AlGa₄P₂Sb₃ (Cm), substitutional N impurity at the P site (N_P) (next to 1 Al and 3 Ga), substitution level 1/6
functional: r²SCAN
lattice constant a: 7.133 Å
lattice constant b: 4.119 Å
lattice constant c: 16.95 Å
mean distance from the doped site to its 4 nearest neighbours: 2.116 Å
change in volume per atom: -3.081 %

AlCo₅NbTi (P4/mmm), substitutional Zr impurity at the Ti site (Zr_Ti), substitution level 1/4
functional: r²SCAN
lattice constant a: 3.830 Å
lattice constant c: 6.620 Å
mean distance from the doped site to its 12 nearest neighbours: 2.609 Å
change in volume per atom: 1.636 %

zinc-blende InP (F-43m), B substituting for In, 1 in 16
functional: r²SCAN
lattice constant a: 5.817 Å
mean distance from the doped site to its 4 nearest neighbours: 2.072 Å
change in volume per atom: -4.499 %

Nb3CN2 (Immm)
functional: r²SCAN
lattice constant a: 3.127 Å
lattice constant b: 4.409 Å
lattice constant c: 9.560 Å
density: 8.033 g/cm³
mean distance to the nearest neighbour: 2.173 Å
shortest distance between two atoms: 2.135 Å

FeNb₅ (P4/mmm)
functional: GGA-PBEsol
lattice constant a: 3.195 Å
lattice constant c: 9.583 Å

GaZn₂AgO₄ (I4̄2m), substitutional Co impurity at the Ag site (Co_Ag), substitution level 1/4
functional: r²SCAN
lattice constant a: 4.763 Å
lattice constant c: 8.781 Å
mean distance from the doped site to its 4 nearest neighbours: 2.042 Å
change in volume per atom: -0.978 %

Pt4Ni4Ge5Si3 (Cm)
functional: r²SCAN
lattice constant a: 10.84 Å
lattice constant b: 7.118 Å
lattice constant c: 5.991 Å

Hf₄SSe₆Te (P3m1), substitutional As impurity at the Se site (As_Se) (site 6 of 6), substitution level 1/24
functional: r2SCAN+D3(BJ)
lattice constant a: 3.753 Å
lattice constant c: 24.84 Å
mean distance from the doped site to its 3 nearest neighbours: 2.650 Å
change in volume per atom: -0.973 %

Ta2MoCo (P4/mmm)
functional: r²SCAN
lattice constant a: 3.176 Å
lattice constant c: 6.115 Å
density: 13.91 g/cm³
mean distance to the nearest neighbour: 2.706 Å
shortest distance between two atoms: 2.694 Å

Fe₄ZnMnO₈ (F4̄3m)
functional: GGA-PBEsol
lattice constant a: 8.092 Å

Ti5C4O (R-3m), Cl substituting for C (site 1 of 2), 1 in 16
functional: r²SCAN
lattice constant a: 3.081 Å
lattice constant c: 37.76 Å
mean distance from the doped site to its 6 nearest neighbours: 2.399 Å
change in volume per atom: 2.384 %

Cu₄AgCo₂ (R3m), substitutional Fe impurity at the Co site (Fe_Co) (site 1 of 2), Fe doping level: 12.5%
functional: r²SCAN
lattice constant a: 2.580 Å
lattice constant c: 44.87 Å
mean distance from the doped site to its 12 nearest neighbours: 2.567 Å
change in volume per atom: 0.271 %

NpSi2 (C2/c)
functional: GGA-PBEsol
lattice constant a: 5.486 Å
lattice constant b: 5.480 Å
lattice constant c: 7.522 Å

Zn₃CdMg₂Te₆ (P1), substitutional In impurity at the Mg site (In_Mg) (site 2 of 2), substitution level 1/4
functional: r²SCAN
lattice constant a: 4.452 Å
lattice constant b: 7.285 Å
lattice constant c: 11.97 Å
mean distance from the doped site to its 4 nearest neighbours: 2.965 Å
change in volume per atom: 1.510 %

Al₂Au₃Mn (C2/m)
functional: GGA-PBEsol
remark: not the ground state
lattice constant a: 4.364 Å
lattice constant b: 13.17 Å
lattice constant c: 6.569 Å

Zn₂NBr (Pna2₁)
functional: r²SCAN
lattice constant a: 6.208 Å
lattice constant b: 7.636 Å
lattice constant c: 6.086 Å
measured: a = 6.222, b = 7.65, c = 6.094 Å (293 K, X-ray diffraction, on the paper's own axes)